orthorhombic SrNiN (Pnma, orthorhombic)
functional: r2SCAN+rVV10
calculated band gap: 0.2 eV

CaLaMn2O6 (P21/m)
functional: r2SCAN
volume: 11 Å³/atom

tetragonal TmIr2Zn4 (P4_2/mnm, tetragonal)
functional: r2SCAN
density: 11.93 g/cm³
energy above competing phases: 56 meV/atom
states at Fermi level: 0.45 per eV per atom

tetragonal LiNbF6 (P4_2/m, tetragonal)
functional: r2SCAN
formation energy: -3.3 eV/atom

tetragonal Nb3Si (I-4, tetragonal)
functional: PBE
magnetic moment: 0.0 μB/atom

monoclinic Lu2MnFeO6 (P2_1/c, monoclinic)
functional: r2SCAN
formation energy: -2.9 eV/atom

trigonal TiNi (P31m, trigonal)
functional: r2SCAN
density: 6.64 g/cm³
energy above competing phases: 28 meV/atom
cohesive energy: 5.04 eV/atom
states at Fermi level: 0.72 per eV per atom
experimental value: TiNi (phase not stated): density = 6.45 g/cm³ (near-equiatomic alloy)

monoclinic Ga3SeS2 (C2/m, monoclinic)
functional: HSE06
calculated least direct gap: 2.77 eV

Na4TiFe2As4 (I-42m)
functional: r2SCAN+rVV10
spin polarisation of a current along its best direction: 0.0 %
largest altermagnetic splitting: 0.00 eV
mean altermagnetic splitting: 0.000 eV
lead of the best altermagnetic order over the best other: -0.1 meV per magnetic atom

rhombohedral LaEuAl2O6 (R32, rhombohedral)
functional: PBE
shear modulus: 100.3 GPa
Young's modulus: 253 GPa

tetragonal Li3Mn2P2F (I4mm, tetragonal)
functional: r2SCAN
magnetic moment: 0.0 μB/atom

orthorhombic KCr2SbO6 (Cmcm, orthorhombic)
functional: r2SCAN
largest atomic moment: 2.43 μB
magnetisation: 0.00 T
lead of parallel spins over the best other order: -10 meV per magnetic atom

tetragonal Mn2B
functional: r2SCAN
gain of a non-collinear order over the lowest collinear one: 87.8 meV per magnetic atom
gain of a non-collinear order with the crystal held: 79.1 meV per magnetic atom
gain of a non-coplanar order over the lowest flat or collinear one: 0.0 meV per magnetic atom
gain of the lowest order found, collinear or not, over the try's own: 87.8 meV per magnetic atom
angle between the nearest spins that lie on no one line: 90 °
net moment per magnetic atom with spins free to turn: 0.00 μB

cubic Sr2Ge (Fm-3m, cubic)
functional: r2SCAN+rVV10
magnetic moment: 0.0 μB/atom

CrI2 (I41/amd)
functional: r2SCAN+rVV10
largest atomic moment: 3.67 μB
magnetisation: 0.00 T
experimental value: CrI2 (Cmc21): ordered moment = 2.95 μB (for Cr, 8 K, time-of-flight neutron powder diffraction)

trigonal ordered LiBa0.5Sr0.5P (P-3m1, trigonal)
functional: r2SCANh
volume: 24 Å³/atom

LiVO2 (Cm)
functional: r2SCAN
magnetic moment: 0.0 μB/atom

orthorhombic LiCuO2 (Imm2, orthorhombic)
functional: r2SCAN+rVV10
formation energy: -1.2 eV/atom

beta-CuI (P-3m1, trigonal)
functional: r2SCAN
density: 5.71 g/cm³
energy above competing phases: 14 meV/atom
cohesive energy: 2.78 eV/atom
experimental value: CuI (F-43m): cohesive energy = 2.65 eV per atom; CuI (marshite, F-43m): density = 5.63 g/cm³

double perovskite Sr2InNbO6 (P2_1/c, monoclinic)
functional: r2SCAN
volume: 13 Å³/atom
experimental value: volume = 13.35 Å³/atom (diffraction)

matlockite-type BaHCl
functional: HSE06
calculated least direct gap: 4.52 eV

tetragonal PbF4 (I4_1/amd, tetragonal)
functional: r2SCAN with spin-orbit coupling
spin splitting at the valence edge in r2SCAN: 0.000 meV
Rashba coefficient of the valence edge in r2SCAN: 0.00 eV Å
spin splitting at the conduction edge in r2SCAN: 0.000 meV
Rashba coefficient of the conduction edge in r2SCAN: 0.00 eV Å
valley splitting of the valence edge in r2SCAN: 0.000 meV

orthorhombic BaFe2O4 (Ima2, orthorhombic)
functional: r2SCAN+U
largest atomic moment: 3.65 μB
magnetisation: 0.00 T
lead of parallel spins over the best other order: -320 meV per magnetic atom
experimental value: BaFe2O4 (gamma, stuffed tridymite, orthorhombic Cmc2_1, Cmc21): ordered moment = 3.74 μB (for Fe, 300 K, neutron powder diffraction)

rhombohedral NaBiSe2 (R-3m, rhombohedral)
functional: G0W0 with spin-orbit coupling
calculated band gap: 1.3 eV